Computed values

SnTe4Y4 (C2/m) by PET-MAD-S 1.6 (machine-learned potential) => volume 33.1 Å³ per atom
CsN2V (I41/amd) by MACE-MPA-0 (machine-learned potential) => volume 18.5 Å³ per atom
Cl2CuFRb (I4/mcm) by DFT (r2SCAN) => volume 21.6 Å³ per atom
ordered Hf2.5Zr0.5ZnO (Amm2) by hybrid DFT (HSE06) => volume 16.4 Å³ per atom
Sr2Zn2In5Ga (Amm2) by DFT (PBEsol) => volume 24.3 Å³ per atom
YMoN3 (P21/m) by r2SCAN+rVV10 => volume 15.2 Å³ per atom
CaO3Sn2 (Pnma) by rVV10 => volume 18.8 Å³ per atom
BCuIr (Fdd2) by DFT (r2SCAN) => volume 11.7 Å³ per atom [measured: volume 11.74 Å³/atom (diffraction)]
Ag3Cu4 (R-3m) by EAM (force field) => volume 14.3 Å³ per atom
ordered Pt2Al1.5In1.5 (Cm) by DFT (PBEsol) => volume 17.7 Å³ per atom
InNiPdY (F-43m) by DFT (r2SCAN) => volume 18.1 Å³ per atom
AgInSe2 (Pna21) by DFT (r2SCAN) => volume 28.1 Å³ per atom [measured: AgInSe2 (I-42d): volume 27.00 Å³/atom (diffraction)]
MnPd10 (C2/m) by DFT (r2SCAN) (remark: doubtful) => volume 14.9 Å³ per atom
Y2Ga2I5Cl3 (P1) by rVV10 => volume 37.0 Å³ per atom
Hf6PdRhCo2Cu2Al6 (P-6) by MACE-MPA-0 (machine-learned potential) => volume 16.3 Å³ per atom
MnCuSn2S6 (Pm) by rev-vdW-DF2 => volume 22.8 Å³ per atom
Ni6Si4Ti (P-6m2) by DFT (PBEsol) => volume 11.7 Å³ per atom
TeZn (P6422) by hybrid DFT (HSE06) => volume 26.1 Å³ per atom [measured: TeZn (F-43m): volume 28.22 Å³/atom (diffraction)]
Ba3CaO4 (Pm-3m) by DFT (LDA) => volume 18.9 Å³ per atom
Ba2GeBi2 (C2/m) by DFT (PBEsol) => volume 36.0 Å³ per atom
Ge4IrPd2 (P-1) by DFT (r2SCAN) => volume 16.7 Å³ per atom
Br3Cl2Cs2In (Cm) by DFT (PBEsol) => volume 38.1 Å³ per atom
Bi2CdSn (I-42d) by DFT (r2SCAN) => volume 38.3 Å³ per atom
Co2FeRh (I-4m2) by DFT (PBEsol) => volume 11.5 Å³ per atom